First-principles data

HfSnSe₂Te₂ (100) surface (C2/m), 6.2 Å thick / r²SCAN / E_vac − E_F 5.63 eV
Ca2Pd6Sn (P-3m1) / WC / DOS within ~0.2 eV of E_F 0.403 states/eV per atom
ordered Ga₀.₇₅Al₀.₂₅As₀.₅Sb₀.₅ (C2), V_{Ga}[0] (site 2 of 2), 32-atom supercell, referenced to the pure elements / MACE-MPA-0 (machine-learned potential) / defect formation energy 1.65 eV
stillwellite-type lead borophosphate, Hᵢ[0], 24-atom supercell, referenced to the pure elements / r2SCAN+rVV10 / defect formation energy 2.97 eV
TiGaAl (I4₁/amd), Ti_{Al}[0], 24-atom supercell, referenced to the pure elements / PET-OMAD-S (machine-learned potential) / defect formation energy 0.58 eV
Mg₄IrPdGe₂ (P6̄m2), V_{Pd}[0], 32-atom supercell, referenced to the pure elements / GGA-PBEsol / defect formation energy 2.74 eV
Au2AgInSb (P3m1), (11-20) surface, 4.3 Å film / r2SCAN+SOC / DOS within ~0.2 eV of E_F 0.191 states/eV per atom
silver aluminate (Pna2₁) / HSE / calculated width of the largest electronic gap close to E_F 2.376 eV / calculated gap between the highest occupied and lowest unoccupied levels 2.376 eV; vs experimental value: band gap = 2.95 eV (powder)
SrZrPt₂ (110) surface (P4/mmm), 4.8 Å thick / HSE / DOS within ~0.2 eV of E_F 0.458 states/eV per atom
Ba₃MgO (Pm3̄m), Zn_{Mg}, 1 out of 8 / GGA-PBEsol / DOS within ~0.4 eV of E_F 0.927 states/eV per atom
RbSnBi (P6₃mc) / r²SCAN / unit-cell edge length a 4.579 Å / unit-cell parameter c 13.63 Å
Cd3Al2GaBi3Te3 (Cm) / GGA-PBEsol / calculated electronic band gap 0.00 eV
D019 Mn₃Ga, W_{Ga}, 1 out of 6 / rMS-RPBEl (remark: not the ground state; doubtful) / DOS within ~0.4 eV of E_F 0.806 states/eV per atom / spin polarization ratio near the Fermi energy -43.41 % / total magnetization of the cell 60.04 Bohr magnetons / largest atomic spin magnetic moment 3.433 Bohr magnetons
LaFeAl₂O₆ (R3), F_{O} (site 1 of 2), with 4.17% fluorine / HSE (remark: not the ground state) / calculated gap between the highest occupied and lowest unoccupied levels 1.802 eV / total magnetization of the cell 19 Bohr magnetons / largest atomic spin magnetic moment 4.153 Bohr magnetons
double perovskite barium zinc tungstate, vanadium atom occupying a W lattice site, 1 out of 4 / r²SCAN (remark: doubtful) / total magnetization of the cell 0.998 Bohr magnetons
W3S4Te2 (Cm) / r²SCAN / calculated smallest valence-to-conduction band gap at the same k-point 1.632 eV
BeHg₂Te₃ (100) surface (Cmc2₁), 19.6 Å thick / r²SCAN / CBM depth below vacuum 3.97 eV
Ba₂Lu₂O₅ (P4/mmm), Zr_{Lu}, 1 out of 8 / HSE / unit-cell edge length a 4.295 Å / unit-cell parameter c 8.385 Å / average distance from the dopant site to its 5 nearest neighbors 2.079 Å / per-atom volume change ΔV/V_0 -0.414 %
pilsenite (Bi4Te3) (R-3m), Au substituting for Bi (6-fold site), 1 in 16 / r²SCAN / unit-cell edge length a 4.444 Å / average distance from the dopant site to its 6 nearest neighbors 3.362 Å / per-atom volume change ΔV/V_0 -1.405 %
Co₄PdPt₅Ni₂ (P1) / HSE (remark: doubtful: it includes the strain energy of another functional's geometry) / E_form -0.32 eV per atom
VSn₂PtSe₈ (P2/m), Bi_{Se} (next to 1 Pt and 2 Sn), 1 out of 16 / LDA (remark: doubtful: it includes the strain energy of another functional's geometry) / ΔE_sub 0.90 eV
SrSnS2F (P4/nmm), neutral S-on-Sn antisite, 40-atom cell, from the pure elements / r2SCAN+SOC (remark: doubtful) / defect formation energy 1.76 eV
Nb₂Au₃ (110) surface (I4/mmm), 4.1 Å thick / r²SCAN / E_vac − E_F 4.40 eV
LaCu₂GaSn (100) surface (P4/nmm), 8.7 Å thick / HSE / calculated electronic band gap 0.00 eV